Simulation summary

Compound & Symmetry & Case & Method & Result & observed \\
\hline
DySBr & Pmmn, No. 59 & - & r²SCAN, of the electrons alone, at long wavelengths & Δn 0.263; refractive index 2.069 & - \\
CuBa$_2$NaO$_4$ & I4/mmm, No. 139 & - & r²SCAN+rVV10 with independent particles and HSE06's gap & electronic contribution to the relative permittivity at the independent-particle level 4.12; variation of the optical absorption onset with polarisation 0.22 eV; photovoltaic efficiency limit for an absorber thickness of 500 nm 5.7 %; α at λ = 589 nm 0.00 per μm & - \\
BaHfS3 & Pnma & - & r²SCAN+rVV10, averaged at 300 K & mean hole effective mass m$_h$* 1.45 m₀ & - \\
LaWN3 & Pna21 & - & r2SCAN & ρ$_{calc}$ 9.35 g/cm³; formation energy ΔE$_{cp}$ relative to the most competing phases 6 meV/atom; cohesive energy (E$_{coh}$) 6.47 eV per atom & - \\
Rb2CuSbCl6 & Fm-3m & - & HSE06 & computed E$_{gap}$ 1.63 eV & - \\
cristobalite SiO$_2$ & P4$_1$2$_1$2, No. 92 & - & r²SCAN+rVV10 & mean atomic volume 13.5 Å3/atom & volume 14.27 Å³/atom (296 K, diffraction) \\
Pd$_2$CaGe$_2$ & I4/mmm, No. 139 & wavelength: 633, thickness: 10 & PBEsol & minimum ħω_p over polarizations 5.22 eV; R(633 nm) 62 %; −Re(ε)/Im(ε) at a wavelength of 633 nm 0.71; L* 76; CIE a* 8; CIE 1976 colour parameter b* 13 & - \\
CrB-type PdZr & - & - & PBEsol & mean atomic volume 18.5 Å3/atom & - \\
NaCl-type ScP & - & - & r2SCAN & r2SCAN resistivity of a square wire of width 8 nm at 300 K 61.9 μΩ-cm & - \\
BaAuP & P213 & - & r²SCAN+rVV10 & ρ$_{calc}$ 7.94 g/cm³; formation energy ΔE$_{cp}$ relative to the most competing phases 59 meV/atom; cohesive energy (E$_{coh}$) 4.18 eV per atom & - \\
AlIn$_2$F$_9$ & P321, No. 150 & - & r2SCAN & mean atomic volume 15.4 Å3/atom & - \\
TlBa2TeO6 & Fm-3m & - & PBEsol & ρ$_{calc}$ 7.53 g/cm³; D(E$_F$) 0.09 per eV per atom & - \\
HfCsIO$_6$ & Imma, No. 74 & - & r²SCAN+rVV10 & enthalpy of formation -1.85 eV per atom & - \\
Cd2ZnTeO6 & P21/c & - & r2SCAN & electronic dielectric constant 4.47 & - \\
ZnLaPO & R$\bar{3}$m, No. 166 & - & r2SCAN & electronic dielectric permittivity ε$_{el}$ (r2SCAN meta-GGA) 7.87 & - \\
GaIr$_2$Li & Fm$\bar{3}$m, No. 225 & - & r²SCAN, from the Fermi surface & ⟨ħω_p⟩ 8.46 eV & - \\